Calculated properties

r²SCAN+D3(BJ) predicts that MgGa2GeN4 in Pmm2 has a computed Eg^dir of 1.488 eV. DFT (PBEsol) gives Ba2SrB2O6 in C2/m a ΘD (elastic) of 353.4 K. DFT (r2SCAN) gives Ag3AuIn8 in No. 221 an atomic volume of 24 Å³/atom. PET-OMat-S+D3(BJ) (machine-learned potential) gives RbTaSe2 in No. 187 (remark: without LO-TO splitting) a highest optical phonon frequency at Γ of 266 cm^-1. DFT (PBEsol) predicts that BeZnSnPbSb4 in No. 82 has a density of states N(E) averaged over approximately EF ± 0.2 eV of 0.124 states/eV per atom. DFT (PBEsol) predicts that Ti2AlN MAX phase (+2% uniaxial strain along [1-100], other dimensions held) has a density of states N(E) averaged over approximately EF ± 0.2 eV of 0.475 states/eV per atom, a total energy per atom referenced to zero strain of 5.075 meV per atom and an axial stress under uniaxial loading (tensile positive) of 6.217 GPa. r²SCAN+SOC predicts that Ni5Cd in No. 123 has a density of states N(E) averaged over approximately EF ± 0.2 eV of 1.139 states/eV per atom, a maximum local spin moment of 0.779 μ_B and a max. abs. orbital moment on a single atom of 0.060 μ_B. hybrid DFT (HSE06) predicts that V5Ru in No. 65 has a lowest zone-center optical phonon frequency (negative if imaginary) of 196.6 cm^-1. DFT (LDA) gives Na2ThSb2 in No. 164 a lowest zone-center optical phonon frequency (negative if imaginary) of 95.39 cm^-1. r²SCAN+rVV10 predicts that Li2ReCl6 in R-3 has a unit cell dimension a of 6.192 Å, a cell length c of 17.25 Å, a density of 3.590 g/cm3, a mean nearest-neighbor separation of 2.403 Å and a mean bond length at the Cl site for 3-fold coordination of 2.473 Å. DFT (PBEsol) gives ordered SrGaAlTe2.5S1.5 in No. 1 an electron effective mass of 0.32 m_0. DFT (r2SCAN) predicts that WPtAl in No. 129 has a density of states N(E) averaged over approximately EF ± 0.2 eV of 0.392 states/eV per atom, an orientationally averaged unscreened plasma frequency of 5.417 eV, an in-plane Drude plasma frequency of 6.136 eV, a direction-averaged ρλ of 12.50 10⁻¹⁶ Ω m², a resistivity–mean free path product in the basal plane of 9.692 10⁻¹⁶ Ω m² and a bulk resistivity × MFP, c direction of 29.73 10⁻¹⁶ Ω m². WC predicts that TiTa2N in P4/nmm (on the lattice of TiV2N) has a computed band-gap energy of 0.0 eV. DFT (PBEsol) predicts that Ti4CO in No. 10 (on the lattice of Zr4CO) has a mean nearest-neighbor separation of 2.153 Å and an average distance from the Ti site to its 3 nearest neighbors of 2.188 Å. DFT (r2SCAN) gives ZrTiSi in No. 129 an atomic volume of 18 Å³/atom. DFT (PBEsol) gives LaAgNiZn in No. 160 an atomic volume of 20 Å³/atom. DFT (r2SCAN) predicts that LaAuSn in No. 186 (-2% biaxial strain in the (0001) plane) has a unit cell dimension a of 4.665 Å, a cell length c of 8.348 Å, a density of 9.594 g/cm3, a mean nearest-neighbor separation of 2.901 Å, a smallest first-neighbour distance of tin of 2.736 Å and a maximum first-shell Sn–neighbour separation r_max of 2.736 Å. Experimentally, unstrained LaAuSn (LiGaGe-type hexagonal, P63mc) has a = 4.738, c = 7.863 Å (single crystal, 296 K, single-crystal XRD). DFT (r2SCAN) gives Na2PdSe2 in Cmc21 a formation energy from the elements of -1.0 eV atom⁻¹. optB88-vdW predicts that ordered Ge0.2Si0.8C in No. 119 (remark: doubtful) has a directional harmonic mean hole mass ⟨1/mh*⟩⁻¹ of 0.496 m_0. rMS-RPBEl gives BaAgZnGa2 in I-4m2 an atomic volume of 23 Å³/atom. hybrid DFT (HSE06) predicts that MgAu2O4 in No. 88 has a computed band-gap energy of 3.0 eV. HISS predicts that Ti2Ni in No. 139 (+2.4% biaxial strain in the (001) plane) (remark: without LO-TO splitting) has a highest optical phonon frequency at Γ of 348 cm^-1. OFR2 predicts that Cu2InCoSe4 in No. 121 has a density of states N(E) averaged over approximately EF ± 0.2 eV of 0.464 states/eV per atom, a spin polarization near EF of 46.14 % and a maximum local spin moment of 2.057 μ_B. AM05 gives WVSiN in No. 25 (remark: doubtful: it includes the strain energy of another functional's geometry) a formation energy from the elements of -0.4 eV atom⁻¹.